DFT results

formula  space group  system  theory  calculated VBM–CBM gap [eV]  expt.
cadmium selenide (CdSe)  -  film with its surfaces parallel to the (10-10) planes, ca. 8 Å thick  HSE06  2.19  -
ordered ReMoS1.5SeTe1.5  Cm, monoclinic  -  rev-vdW-DF2  0.00  -
GeSi2N4  P21/m, monoclinic  (010)-oriented surface, 5.9 Å thick film  PBEsol  1.68  -
ordered LiCl0.75Br0.25  C2/m, monoclinic  (010)-oriented surface, 9.1 Å thick film  LDA  4.58  -
sodium (Na)  Fm-3m, cubic  -  r²SCAN  0.00  Na (bcc, Im-3m): band gap = 0 eV (a metal, no gap)
CdZn2S2Se  I-4m2  -  LDA  1.04  -
In2GaP2As  Imm2, orthorhombic  (010)-oriented surface, 12.2 Å thick film  LDA  0.88  -
Ge3C  P-6m2, hexagonal  -  LDA  0.00  -
rhenium ditelluride (ReTe2)  Pa-3, cubic  (001)-oriented surface, 13.1 Å thick film  optB88-vdW  0.00  -
InGaS3  Cm, monoclinic  -  HSE06@PBE  1.91  InGaS3 (P61): band gap = 2.73 eV (imaging spectroscopic ellipsometry)
ordered NiP0.5As0.5  P-6m2, hexagonal  (11-20)-oriented surface, 3.5 Å thick film  LDA  0.00  -
NbMoN2  P-6m2, hexagonal  (11-20)-oriented surface, 8.7 Å thick film  PBE  0.00  -
Na6PbO5  I4mm, tetragonal  -  HSE06  2.50  -
NbV3O10  Pm, monoclinic  -  r²SCAN  1.54  -
FeB-type titanium monosilicide  -  (010)-oriented surface, 7.3 Å thick film  r²SCAN  0.00  bulk TiSi (Pnma): band gap = 0 eV (metallic, no gap)
boron nitride (BN)  P-6m2, hexagonal  -  GLLB-SC  7.24  optical gap = 6.04 eV (deep-UV cryogenic micro-photoluminescence of the exciton)
indium (In)  -  film with its surfaces parallel to the (001) planes, thickness ≈ 13 Å, Sn substituted for the outermost In  PBEsol  0.00  -
wurtzite indium antimonide  -  (10-10)-oriented surface, 15.9 Å thick film  LDA  0.29  bulk InSb (F-43m): band gap = 0.17 eV (298 K)
PtNiSi2  Pmn21, orthorhombic  (100)-oriented surface, 5.3 Å thick film  LDA  0.00  -
HfZr2S4Se2  Cm  -  HSE06@PBE  1.37  -
rucklidgeite (PbBi2Te4)  -  -  vdW-DF-cx  0.56  band gap = 0.23 eV (an indirect gap, at 17 K, by angle-resolved photoemission, on a single crystal)
Rb2BiSbAl2O7  P3m1, trigonal  -  PBE  3.26  -
BeZnO2  I-42d, tetragonal  (110)-oriented surface, 7.5 Å thick film  PBEsol  2.71  -
MgCu2SnSe4  C2/m, monoclinic  (100)-oriented surface, 6.3 Å thick film  PBE  0.00  -
ordered Sr0.5Ca0.5TiO3  I-42m, tetragonal  -  PBEsol  2.23  -
AlSb  -  (110) film, about 9 Å thick, with As for the outermost Sb  HSE06@PBE  1.52  -
ZrSn3Se2S6  C2/m, monoclinic  -  HSE06  1.23  -
CdHgSeTe  P3m1  (11-20) surface, 6.8 Å film  PBE  1.34  -
Zr2Sn3S5Se5  P3m1  -  B3LYP  1.52  -
Hg3STe2  P3m1, trigonal  -  PBE  0.00  -
ordered Zn0.5Cd0.5Ga2O4  F-43m, cubic  -  revPBE  2.25  -
MgAg  R-3m  (10-10) surface, 4.3 Å film  PBEsol  0.00  bulk MgAg (Pm-3m): band gap = 0 eV (metallic, no gap)